{"formula": "MgZnSc4N4F4", "sg": "F-43m", "xc": "SevenNet-0 (machine-learned potential)", "mean atomic volume [Å^3/atom]": 13.5}
{"formula": "TaNbBi2", "sg": "C2", "xc": "PBE", "mean atomic volume [Å^3/atom]": 23.3}
{"formula": "Pb1 S3 Zr1", "sg": "#99", "measured": "Pb1 S3 Zr1 (Pnma): volume = 23.63 Å³/atom (diffraction)", "xc": "PBE", "mean atomic volume [Å^3/atom]": 27.2}
{"formula": "C1 Nb2 Si1", "sg": "#166", "xc": "PET-OMat-S (machine-learned potential)", "mean atomic volume [Å^3/atom]": 14.4}
{"formula": "rocksalt VH", "sg": "#225", "xc": "SCAN", "mean atomic volume [Å^3/atom]": 7.6}
{"formula": "cubic CoSe2", "sg": "Pa-3", "measured": "volume = 16.76 Å³/atom (diffraction)", "xc": "PBEsol", "mean atomic volume [Å^3/atom]": 15.7}
{"formula": "Hf2ZrVO8", "sg": "C2/m", "xc": "PBEsol", "mean atomic volume [Å^3/atom]": 10.2}
{"formula": "bcc In", "measured": "In (I4/mmm): volume = 26.14 Å³/atom (diffraction)", "xc": "SCAN", "mean atomic volume [Å^3/atom]": 26.5}
{"formula": "AuAg2Bi2", "sg": "Cmce", "case": "-1.2% biaxial strain in the (100) plane", "xc": "PBEsol", "mean atomic volume [Å^3/atom]": 22.3}
{"formula": "2H-WSe₂", "case": "(0001)-plane biaxial strain: -2.4%", "measured": "unstrained WSe2 (P63/mmc): volume = 20.15 Å³/atom (diffraction)", "xc": "PET-OMAD-S+D3(BJ) (machine-learned potential)", "mean atomic volume [Å^3/atom]": 18.2}
{"formula": "O1 P1 Zr2", "sg": "#166", "case": "external pressure of 7.5 GPa", "xc": "PBEsol", "mean atomic volume [Å^3/atom]": 14.2}
{"formula": "beta-FeSO₄", "case": "+2% [001] uniaxial strain", "measured": "unstrained FeSO4 (Pnma): volume = 11.81 Å³/atom (293 K, diffraction)", "xc": "MACE-MPA-0 (machine-learned potential)", "mean atomic volume [Å^3/atom]": 12.6}